According to r2SCAN, Bi on the Si site in trigonal Fe2Si (P-3m1, No. 164) (1 in 12) has an a of 3.998 Å, a cell parameter along the c axis of 4.984 Å, a mean distance between the dopant and its 8 nearest neighbours of 2.635 Å and a ΔV/V (per-atom volumes) of 8.368 %.
At the PBEsol level, AgMnSe2 (R3m) (remark: not the ground state) shows an a of 3.678 Å, a cell parameter along the c axis of 20.86 Å, a volumetric mass density of 6.536 g/cm^3, an avg. NN distance r_NN of 2.516 Å and a separation of the closest pair of atoms of 2.498 Å.
At the r2SCAN level, rock-salt SnTe (Fm-3m, No. 225) shows an a of 6.369 Å, a volumetric mass density of 6.333 g/cm^3, an avg. NN distance r_NN of 3.184 Å and an average distance d_avg from Te to the 6 nearest atoms of 3.184 Å. As measured, it has a = 6.31 Å (single crystal, single-crystal X-ray diffraction) and a density of 6.445 g/cm³ (β, cubic).
At the HSE06+D3 level, orthorhombic SiSe2 (Ibam, No. 72) shows an a of 5.891 Å, a unit-cell edge length b of 10.43 Å and a cell parameter along the c axis of 5.852 Å. When SiSe2 (Ibam) is measured, a = 5.998, b = 9.669, c = 5.851 Å (diffraction, on the paper's own axes).
At the r2SCAN level, F substituting for O in CrSnO2 (R-3m) (1 in 14) shows an a of 3.072 Å, a cell parameter along the c axis of 20.01 Å, a mean distance between the dopant and its 3 nearest neighbours of 2.099 Å and a ΔV/V (per-atom volumes) of 2.822 %.
According to PBEsol, Ag on the Pt site (next to 8 Pt and 4 V) in tetragonal Pt6CrV (P4/mmm, No. 123) (1 in 24) has an a of 3.871 Å, a cell parameter along the c axis of 7.738 Å, a mean distance between the dopant and its 12 nearest neighbours of 2.742 Å and a ΔV/V (per-atom volumes) of 0.327 %.
At the HSE06 level, Te on the Se site in orthorhombic CaSeO4 (Cmce, No. 64) (1 in 4) shows an a of 7.269 Å, a unit-cell edge length b of 14.57 Å, a cell parameter along the c axis of 6.545 Å, a mean distance between the dopant and its 4 nearest neighbours of 1.803 Å and a ΔV/V (per-atom volumes) of 3.104 %.
According to r2SCAN, tetragonal WTa2Si2 (P4/mbm, No. 127) has an a of 6.545 Å, a cell parameter along the c axis of 3.537 Å, a volumetric mass density of 13.20 g/cm^3, an avg. NN distance r_NN of 2.507 Å and a separation of the closest pair of atoms of 2.417 Å.
According to r2SCAN, Sr on the Ba site in hexagonal InPt2Ba (P63/mmc, No. 194) (1 in 8) has an a of 4.651 Å, a cell parameter along the c axis of 11.02 Å, a mean distance between the dopant and its 14 nearest neighbours of 3.592 Å and a ΔV/V (per-atom volumes) of -0.850 %.
At the r2SCAN level, Zn on the Ga site (site 1 of 2) in triclinic Ga2MnS3Te (P1, No. 1) (1 in 10) shows an a of 5.529 Å, a unit-cell edge length b of 5.697 Å, a cell parameter along the c axis of 6.513 Å, a mean distance between the dopant and its 4 nearest neighbours of 2.406 Å and a ΔV/V (per-atom volumes) of -0.276 %.
At the PBEsol level, orthorhombic CdAt2 (Fdd2, No. 43) shows an a of 9.086 Å, a unit-cell edge length b of 9.102 Å, a cell parameter along the c axis of 12.46 Å, a volumetric mass density of 6.861 g/cm^3, an avg. NN distance r_NN of 2.879 Å and an average distance d_avg from At to the 2 nearest atoms of 2.880 Å.
According to r2SCAN, Y on the Sr site in cubic AlTiSr2O6 (Fm-3m, No. 225) (1 in 8) has an a of 7.677 Å, a mean distance between the dopant and its 12 nearest neighbours of 2.646 Å and a ΔV/V (per-atom volumes) of -1.000 %.
According to r2SCAN, HfMo3 (Immm) has an a of 3.229 Å, a unit-cell edge length b of 4.549 Å, a cell parameter along the c axis of 9.125 Å, a volumetric mass density of 11.55 g/cm^3, an avg. NN distance r_NN of 2.733 Å and an average distance d_avg from Hf to the 14 nearest atoms of 2.981 Å.
According to r2SCAN, Hf on the Y site in rhombohedral RhYH6 (R-3m, No. 166) (1 in 8) has an a of 4.380 Å, a cell parameter along the c axis of 11.65 Å, a mean distance between the dopant and its 12 nearest neighbours of 2.263 Å and a ΔV/V (per-atom volumes) of -1.900 %.
According to r2SCAN, Zn on the Ag site in tetragonal Cu6Ag (I4/mmm, No. 139) (1 in 5) has an a of 2.614 Å, a cell parameter along the c axis of 25.00 Å, a mean distance between the dopant and its 12 nearest neighbours of 2.658 Å and a ΔV/V (per-atom volumes) of -0.980 %.
According to r2SCAN, As on the Bi site in hexagonal Li2Ba2SbBi (P-6m2, No. 187) (1 in 4) has an a of 4.918 Å, a cell parameter along the c axis of 9.195 Å, a mean distance between the dopant and its 3 nearest neighbours of 2.681 Å and a ΔV/V (per-atom volumes) of -2.342 %.
At the r2SCAN+D3(BJ) level, monoclinic ordered Hf0.5Ti0.5SSe (C2/m, No. 12) shows an a of 13.45 Å, a unit-cell edge length b of 3.587 Å and a cell parameter along the c axis of 6.213 Å.
At the r2SCAN level, monoclinic PtLa2Si2 (C2/m, No. 12) shows an a of 11.24 Å, a unit-cell edge length b of 4.321 Å and a cell parameter along the c axis of 11.03 Å.
According to r2SCAN, monoclinic ZnAl2GaCo3 (C2/m, No. 12) (remark: doubtful) has an a of 5.766 Å, a unit-cell edge length b of 7.890 Å, a cell parameter along the c axis of 4.865 Å, a volumetric mass density of 6.771 g/cm^3, an avg. NN distance r_NN of 2.434 Å and an average distance d_avg from Zn to the 6 nearest atoms of 2.446 Å.
At the r2SCAN level, monoclinic CoFe4Mn3 (C2/m, No. 12) (remark: doubtful: the cell may not be fully relaxed) shows an a of 8.110 Å, a unit-cell edge length b of 5.781 Å and a cell parameter along the c axis of 5.683 Å.
At the PBEsol level, As substituting for Te (4-fold site) in Sc2Te3 (P-1) (1 in 18) shows an a of 4.033 Å, a unit-cell edge length b of 7.095 Å, a cell parameter along the c axis of 10.16 Å, a mean distance between the dopant and its 4 nearest neighbours of 2.665 Å and a ΔV/V (per-atom volumes) of -1.271 %.
At the r2SCAN level, Ga on the In site in monoclinic Sn2InPd3 (C2/m, No. 12) (1 in 6) shows an a of 7.033 Å, a unit-cell edge length b of 12.18 Å, a cell parameter along the c axis of 5.585 Å, a mean distance between the dopant and its 6 nearest neighbours of 2.583 Å and a ΔV/V (per-atom volumes) of -1.102 %.
According to PBEsol, Hg on the Al site in tetragonal AlFeRu2 (P4/mmm, No. 123) (1 in 8) has an a of 4.177 Å, a cell parameter along the c axis of 2.979 Å, a mean distance between the dopant and its 8 nearest neighbours of 2.641 Å and a ΔV/V (per-atom volumes) of 1.902 %.
At the r2SCAN level, Tl substituting for K in K2LiScCl6 (I4/m) (1 in 10) shows an a of 6.955 Å, a cell parameter along the c axis of 10.26 Å, a mean distance between the dopant and its 8 nearest neighbours of 3.375 Å and a ΔV/V (per-atom volumes) of 0.194 %.
At the r2SCAN level, Cd substituting for Sb (site 3 of 3) in a sheet of ScSb3Se4Te2 (1 in 6) shows an a of 4.030 Å, a unit-cell edge length b of 7.098 Å, a distance between the outermost atomic planes of 6.902 Å, a mean distance between the dopant and its 6 nearest neighbours of 2.973 Å and a change in the in-plane area per atom of -1.753 %.
At the r2SCAN level, hexagonal Ir6SrSiAs3 (P-6m2, No. 187) shows an a of 7.181 Å and a cell parameter along the c axis of 3.879 Å.
At the r2SCAN level, Ge on the Al site (site 1 of 3) in monoclinic Al2GaSb3 (P2, No. 3) (1 in 8) shows an a of 6.192 Å, a unit-cell edge length b of 6.203 Å, a cell parameter along the c axis of 9.725 Å, a mean distance between the dopant and its 4 nearest neighbours of 2.718 Å and a ΔV/V (per-atom volumes) of 0.877 %.
According to r2SCAN, Bi on the Sb site in trigonal HgSb2 (P-3m1, No. 164) (8.33% Bi) has an a of 4.288 Å, a cell parameter along the c axis of 5.709 Å, a mean distance between the dopant and its 6 nearest neighbours of 3.144 Å and a ΔV/V (per-atom volumes) of 1.494 %.
According to r2SCAN, Li substituting for Pd (next to 6 Ge, 2 Ni and 2 Pt) in PtPd2Ni5Ge8 (Pm) (1 in 4) has an a of 5.464 Å, a unit-cell edge length b of 7.025 Å, a cell parameter along the c axis of 6.002 Å, a mean distance between the dopant and its 10 nearest neighbours of 2.699 Å and a ΔV/V (per-atom volumes) of -0.162 %.
At the r2SCAN level, Hf on the Zr site in monoclinic Al5Ni2Zr (C2/m, No. 12) (1 in 4) shows an a of 5.643 Å, a unit-cell edge length b of 5.642 Å, a cell parameter along the c axis of 7.758 Å, a mean distance between the dopant and its 12 nearest neighbours of 2.886 Å and a ΔV/V (per-atom volumes) of -0.343 %.
According to r2SCAN, B on the C site in rhombohedral Hf2MgC (R-3m, No. 166) (1 in 13) has an a of 3.281 Å, a cell parameter along the c axis of 23.32 Å, a mean distance between the dopant and its 6 nearest neighbours of 2.304 Å and a ΔV/V (per-atom volumes) of 0.495 %.
At the r2SCAN level, CsPdO6I (P312) shows an a of 5.159 Å and a cell parameter along the c axis of 6.863 Å.